Simulation summary

PBE gives the Si(P) defect (site 7 of 8) in ordered Ta₀.₅Nb₀.₅P (space group Cm) (12.5% Si-doped) a unit-cell parameter a of 11.90 Å, a b lattice parameter of 3.329 Å, a c of 13.53 Å, an average distance from the dopant site to its 6 nearest neighbors of 2.598 Å and a relative variation of the volume per atom of 0.801 %.

MACE-MPA-0 (machine-learned potential) gives Fe3CoNi3 (space group Imm2) an isotropic shear modulus μ (Hill approximation) of 68.19 GPa and an aggregate Young's modulus Y (VRH) of 180.4 GPa.

PBE+D3(BJ) predicts that Hf3S4Se2 (space group P-3m1) has a unit-cell parameter a of 3.638 Å and a c of 17.60 Å.

PBE gives the (001) surface of CsReN2F2 (space group C2/c) (6.1 Å film) an EA of 3.6 eV.

PBE predicts that molybdenum mononitride (space group P6₃/mmc) has a mean density of states in a window of roughly ±0.4 eV centred on E_F of 0.419 states/eV per atom.

PBE gives tetragonal STO (space group I4/mcm) a computed bandgap of 2.0 eV. In the lab, it shows a band gap of 3.2 eV (single crystal, 4.2 K, spectroscopic ellipsometry).

PBEsol predicts that the (0001) surface of hcp Cd (space group P63/mmc) (7.9 Å film) has an average nearest-neighbor distance ⟨d_NN⟩ of 2.992 Å, a distance between the top and bottom atomic planes of the slab of 5.456 Å and a minimum atomic pair distance r_min of 2.992 Å.

MACE-MPA-0+D3(BJ) (machine-learned potential) predicts that the (11-20) face of ordered Mg₀.₅Zn₀.₅Se (space group P3m1) (4.1 Å slab) has a surface energy of 0.5 J/m².

PBEsol predicts that YInTeSe (space group R3m) has an atomic volume of 30 Å^3/atom.

PBE gives Hf₃CaBa₂O₉ (space group Amm2) a formation energy per atom of -3.3 eV/atom.

PBE+D3(BJ) gives CuInP2Se6 (space group P-31c) a formation energy per atom of -0.2 eV/atom.

HSE06 predicts that W substituting for Mn (site 1 of 3) in Mn5O8 (space group C2/m) (1 in 10) has a computed width of the largest electronic gap close to E_F of 0.998 eV, a computed electronic gap between occupied and empty levels of 0.998 eV, a total magnetization of the cell of 9 μ_B and a maximum atom-resolved spin moment of 3.903 μ_B.